formula; space group; method; volume [Å³/atom]; observed
rock-salt ThC; -; optB88-vdW; 19.2; -
L21 GaMnRu₂; -; PET-OMATPES (a learned potential that was trained on r2SCAN), at its own relaxed structure and not DFT's; 13.3; -
trigonal manganese niobium oxide (Mn₄Nb₂O₉); P3̄c1; r2SCAN; 11.5; volume = 11.74 Å³/atom (diffraction)
triclinic CuSO₄·5H₂O; P1̄; BEEF-vdW; 9.3; volume = 8.72 Å³/atom (diffraction)